formula; symmetry; system; theory; remark; result; lab value
rhombohedral Ga2SSe; No. 160; -; HSE06+D3; -; "calculated minimum vertical gap between the valence and conduction bands 2.19 eV; density 4.67 g/cm³; formation energy with respect to competing phases 10 meV atom⁻¹"; -
monoclinic Br13HPb6; No. 12; -; r2SCAN+rVV10; -; "density 6.15 g/cm³; cohesive energy per atom 2.79 eV atom⁻¹"; -
Sr2AgO2Cl; R-3m; -; DD-r2SCANH with spin-orbit coupling; -; calculated band gap 5.42 eV; -
GaP on +2.2%-strained Si7Ge (cation first, with Al–Si pairs); -; -; DFT (PBEsol); -; abs(ε_barrier) 2.69 %; -
(11-20)-oriented hexagonal AsBeRb surface; No. 194; -; r2SCAN+rVV10; -; ionization energy 3.54 eV; -
Ca3Si4; Imma; (114) surface; r2SCAN meta-GGA; -; workfunction 3.60 eV; -
(0001)-oriented trigonal F2Mg2Pt surface; No. 164; -; r2SCAN meta-GGA; -; workfunction 3.77 eV; -
tetragonal Bi2ClO4Tl; No. 123; -; HSE06 hybrid DFT; -; calculated minimum vertical gap between the valence and conduction bands 2.93 eV; -
(010)-oriented orthorhombic FLuSe surface; No. 63; -; r2SCAN+rVV10; -; surface formation energy 0.53 J/m2; -
zinc-blende GaAs; F-43m; (331) surface; r2SCAN+rVV10; may be polar; surface formation energy 1.12 J/m2; GaAs (zinc-blende, F-43m): surface energy 0.86 J/m² ((110) face)
orthorhombic NdPt; No. 63; -; r2SCAN meta-GGA; -; volume per atom 24.1 A^3/atom; volume 23.51 Å³/atom (diffraction)
NaYPo2; R-3m; -; r2SCAN+rVV10; -; net magnetization 0.00 μB/atom; -
tetragonal HeSi5V10; No. 97; treated as non-magnetic; r2SCAN meta-GGA; -; E_form -0.22 eV atom⁻¹; -
Au on Pd(100) at −2% strain, at 273 K and 0.0014 ML/s; -; -; PBE hop and exchange barriers with kinetic Monte Carlo; -; fraction of atoms incorporated into the seed layer by exchange 0.0 %; -
tetragonal AgInMg2Te4; No. 121; -; G0W0 with spin-orbit coupling; -; calculated band gap 2.17 eV; -
orthorhombic CEuPRu2; No. 63; -; r2SCAN meta-GGA; -; E_form -0.62 eV atom⁻¹; -
tetragonal NNiSbTh; No. 129; -; r2SCAN meta-GGA; -; E_form -1.15 eV atom⁻¹; -
monoclinic HMoO5Rb3; No. 5; -; r2SCAN meta-GGA; -; volume per atom 18.9 A^3/atom; -
orthorhombic Al2Se4Sr; No. 66; -; r2SCAN+U ΔSCF, scaled to measurement; -; est. lowest Eu(II) 4f-to-5d transition energy in absorption 2.87 eV; -
(100)-oriented orthorhombic Ac3Ge2Pt surface; No. 62; -; r2SCAN meta-GGA; -; surface formation energy 0.86 J/m2; -
1-micron GaP layer with 3E16/cm³ doping; -; -; VASP (PBE); -; "electrical breakdown voltage 36.0 V; electron-initiated impact ionisation threshold 2.74 eV; electron drift velocity at breakdown 0.698 10⁷ cm/s"; -
WS2, doped with 10^19 cm⁻³ Nb, grown at 900 °C with anion share 0.7; -; -; VASP (PBEsol); -; "base-10 logarithm of the hole concentration per cm³ 18.40; supersaturation expressed as a chemical potential difference -0.957 eV"; -
orthorhombic CKN3Si; No. 29; -; r2SCAN meta-GGA; -; "density 2.32 g/cm³; formation energy with respect to competing phases 50 meV atom⁻¹; cohesive energy per atom 5.28 eV atom⁻¹"; -
trigonal NiO6PbTe; No. 149; -; r2SCAN+U; -; net magnetization 0.00 μB/atom; -
hexagonal AlLiO2; No. 186; -; r2SCAN meta-GGA; -; volume per atom 8.1 A^3/atom; AlLiO2 (P41212): volume 10.52 Å³/atom (diffraction)
monoclinic Hf2Sb; No. 12; -; r2SCAN+rVV10; -; volume per atom 22.3 A^3/atom; -
orthorhombic CsF5Te; No. 62; -; r2SCAN meta-GGA; -; volume per atom 19.0 A^3/atom; -
rhombohedral AlCFe3; No. 166; -; r2SCAN meta-GGA; -; volume per atom 11.1 A^3/atom; -
GaAs with 1×10¹³ cm⁻³ Hg at +0.6% strain; -; -; VASP (r2SCAN); -; "impurity ionization energy 31.2 meV; √⟨r²⟩ 3.11 nm; freeze-out temperature 39.9 K"; -
monoclinic GaH2O4Sc; No. 6; -; r2SCAN meta-GGA; -; net magnetization 0.00 μB/atom; -
orthorhombic Ac2KPd2Pt; No. 63; -; r2SCAN+rVV10; -; volume per atom 28.1 A^3/atom; -
(112)-oriented monoclinic NiS2 surface; No. 15; treated as non-magnetic; r2SCAN+rVV10; -; workfunction 5.22 eV; -